Relaxed structures from a DFT study of Ru on Y's site in Y2O3 (Ia-3)

They can include metastable forms and reference structures, such as a clean host or a free molecule. Learned potentials proposed many of the starting structures, and made any amorphous part.

A periodic cell (O48RuY31, charge -2, net moment 3 μB), relaxed in DD-RSH-CAM with forces of up to 0.12 eV/Å left:
80
Lattice="0 0 -10.6087 0 10.6087 0 10.6087 0 0" pbc="T T T"
Y 7.964 7.612 -10.595
Y 2.617 8.32 -10.588
O 3.814 1.389 -9.557
O 6.773 3.914 -9.577
O 1.476 6.654 -9.572
O 8.963 9.126 -9.413
O 1.052 3.815 -9.223
O 6.347 6.767 -9.223
O 4.314 9.136 -9.216
O 6.652 1.034 -9.132
O 9.4 1.655 -9.117
O 3.927 4.264 -9.123
O 9.217 6.296 -9.137
O 1.491 9.405 -8.962
Y 5.304 2.64 -8.322
Y 10.584 7.989 -8.322
Y 8.317 0.019 -7.992
Y 2.289 5.303 -7.969
Y 7.606 5.28 -7.972
Y 2.997 10.597 -7.966
Y 10.597 2.648 -7.609
Y 5.328 7.969 -7.61
O 1.388 1.055 -6.794
O 9.218 4.261 -6.771
O 3.926 6.352 -6.799
O 6.691 9.573 -6.774
O 4.267 1.489 -6.682
O 6.353 3.813 -6.687
O 1.035 6.777 -6.696
O 9.571 9.128 -6.656
O 6.793 6.679 -6.355
O 3.838 9.219 -6.351
O 9.134 1.392 -6.298
O 1.493 3.933 -6.343
Y 10.606 0.001 -5.306
Y 2.641 2.29 -5.308
Y 7.969 3.001 -5.282
Y 5.301 5.302 -5.308
Y 10.606 5.305 -5.308
Y 2.638 7.607 -5.328
Y 7.967 8.318 -5.31
Y 5.302 10.607 -5.306
O 6.767 1.388 -4.265
O 3.811 3.928 -4.256
O 9.112 6.675 -4.269
O 1.471 9.217 -4.318
O 1.038 1.482 -3.958
O 9.574 3.834 -3.918
O 4.256 6.793 -3.928
O 6.342 9.117 -3.931
O 3.914 1.037 -3.838
O 6.68 4.259 -3.816
O 1.388 6.345 -3.844
O 9.217 9.551 -3.818
Y 5.282 2.64 -3.004
Y 0.012 7.959 -3.005
Y 7.61 0.015 -2.648
Y 2.999 5.331 -2.641
Y 8.317 5.301 -2.643
Y 2.289 10.587 -2.623
Y 0.019 2.617 -2.292
Y 5.3 7.97 -2.291
O 9.116 1.201 -1.65
O 1.39 4.309 -1.479
O 6.679 6.346 -1.493
O 1.204 8.955 -1.495
O 3.954 9.576 -1.481
O 6.291 1.471 -1.397
O 4.257 3.839 -1.391
O 9.552 6.795 -1.392
O 1.645 1.483 -1.203
O 6.794 9.219 -1.059
O 9.131 3.954 -1.04
O 3.834 6.694 -1.035
Ru 0.002 0.001 -0.001
Y 7.989 2.288 -0.028
Y 2.642 2.997 -0.015
Y 0 5.305 -0.004
Y 5.304 5.303 -0.004
Y 5.304 10.607 -0.001

A periodic cell (O48RuY31, charge +4, net moment 5 μB), relaxed in HSE06 with forces of up to 0.12 eV/Å left:
80
Lattice="0 0 -10.6087 0 10.6087 0 10.6087 0 0" pbc="T T T"
Y 5.313 0.005 -10.603
Y 2.681 3.03 -10.539
O 9.163 9.463 -9.919
O 3.843 1.381 -9.571
O 6.816 3.922 -9.571
O 1.5 6.74 -9.532
O 1.019 9.717 -9.466
O 9.784 1.376 -9.413
O 1.047 3.851 -9.214
O 6.332 6.795 -9.246
O 4.139 9.116 -9.213
O 6.751 1.057 -9.128
O 3.926 4.25 -9.11
O 9.221 6.446 -9.126
Y 5.335 2.674 -8.291
Y 0.015 7.823 -8.238
Y 8.276 0.026 -7.884
Y 3.074 0.08 -7.898
Y 2.343 5.305 -7.924
Y 7.604 5.317 -7.938
Y 0.07 2.682 -7.592
Y 5.286 7.937 -7.603
O 1.395 0.994 -6.805
O 9.253 4.258 -6.824
O 3.918 6.363 -6.765
O 9.565 9.13 -6.788
O 6.692 9.578 -6.807
O 4.268 1.48 -6.689
O 6.363 3.822 -6.694
O 1.048 6.798 -6.669
O 9.139 1.384 -6.421
O 6.783 6.693 -6.357
O 1.498 3.899 -6.349
O 3.799 9.245 -6.336
Y 2.677 2.317 -5.281
Y 7.95 2.995 -5.325
Y 0.008 5.281 -5.298
Y 5.308 5.296 -5.301
Y 2.673 7.61 -5.256
Y 7.941 8.287 -5.329
Y 0.011 10.607 -5.297
Y 5.313 10.598 -5.288
O 6.82 1.355 -4.258
O 3.827 3.906 -4.251
O 9.127 6.688 -4.267
O 1.488 9.226 -4.115
O 1.063 1.482 -3.873
O 9.568 3.799 -3.931
O 4.257 6.776 -3.904
O 6.363 9.109 -3.909
O 3.925 1.032 -3.789
O 6.695 4.24 -3.828
O 1.363 6.344 -3.791
O 9.231 9.561 -3.85
Y 5.33 2.657 -2.997
Y 10.53 7.896 -3.024
Y 2.343 0.029 -2.682
Y 3 5.269 -2.663
Y 8.288 5.276 -2.684
Y 7.596 10.553 -2.689
Y 10.6 2.718 -2.338
Y 5.295 7.926 -2.33
O 1.385 4.19 -1.48
O 6.681 6.333 -1.503
O 3.88 9.543 -1.474
O 9.337 0.908 -1.385
O 6.414 1.466 -1.383
O 4.254 3.781 -1.364
O 9.572 6.754 -1.389
O 0.807 9.333 -1.153
O 9.127 3.883 -1.058
O 3.808 6.673 -1.041
O 6.816 9.219 -0.999
O 1.29 1.298 -0.828
Ru 10.549 0.21 -0.096
Y 7.9 7.519 -0.077
Y 7.906 2.332 -0.013
Y 0.015 5.291 -0.009
Y 5.3 5.278 -0.001
Y 2.747 8.238 -0.01

A periodic cell (O48RuY31, charge -2, net moment 3 μB), relaxed in HSE06:
80
Lattice="0 0 -10.6087 0 10.6087 0 10.6087 0 0" pbc="T T T"
Y 7.96 7.612 -10.602
Y 2.614 8.326 -10.589
O 3.814 1.389 -9.555
O 6.784 3.916 -9.577
O 1.489 6.657 -9.575
O 8.972 9.137 -9.435
O 1.055 3.815 -9.223
O 6.341 6.777 -9.226
O 4.308 9.129 -9.222
O 6.656 1.036 -9.121
O 9.424 1.644 -9.135
O 3.934 4.271 -9.109
O 9.219 6.298 -9.133
O 1.475 9.427 -8.971
Y 5.306 2.645 -8.315
Y 10.584 7.991 -8.33
Y 8.326 0.024 -7.997
Y 2.295 5.307 -7.966
Y 7.609 5.287 -7.972
Y 2.995 10.6 -7.964
Y 10.6 2.646 -7.616
Y 5.324 7.97 -7.613
O 1.388 1.055 -6.796
O 9.222 4.264 -6.78
O 3.928 6.352 -6.803
O 6.691 9.577 -6.788
O 4.27 1.502 -6.675
O 6.351 3.808 -6.682
O 1.033 6.785 -6.695
O 9.574 9.122 -6.662
O 6.797 6.679 -6.352
O 9.128 1.389 -6.302
O 1.5 3.935 -6.34
O 3.831 9.222 -6.346
Y 10.607 0.001 -5.306
Y 2.643 2.295 -5.303
Y 7.969 2.998 -5.286
Y 5.301 5.303 -5.308
Y 10.606 5.305 -5.308
Y 2.638 7.61 -5.325
Y 7.965 8.313 -5.315
Y 5.302 10.607 -5.306
O 6.775 1.385 -4.269
O 3.807 3.929 -4.26
O 9.104 6.674 -4.271
O 1.477 9.22 -4.314
O 1.035 1.489 -3.952
O 9.575 3.824 -3.919
O 4.258 6.798 -3.933
O 6.339 9.104 -3.938
O 3.914 1.033 -3.825
O 6.678 4.259 -3.812
O 1.383 6.342 -3.834
O 9.217 9.552 -3.817
Y 5.285 2.639 -3.001
Y 0.008 7.962 -2.997
Y 7.611 0.009 -2.65
Y 2.998 5.325 -2.641
Y 8.311 5.298 -2.646
Y 2.279 10.582 -2.618
Y 0.021 2.616 -2.284
Y 5.296 7.965 -2.299
O 9.132 1.18 -1.642
O 1.388 4.308 -1.482
O 6.673 6.34 -1.506
O 1.181 8.965 -1.478
O 3.95 9.575 -1.49
O 6.296 1.478 -1.391
O 4.264 3.831 -1.389
O 9.55 6.794 -1.392
O 1.636 1.472 -1.18
O 6.793 9.218 -1.06
O 9.119 3.951 -1.036
O 3.824 6.691 -1.035
Ru 0 0 -0.002
Y 7.991 2.282 -0.027
Y 2.646 2.996 -0.01
Y 0 5.305 -0.003
Y 5.304 5.303 -0.004
Y 5.304 10.607 -0.001
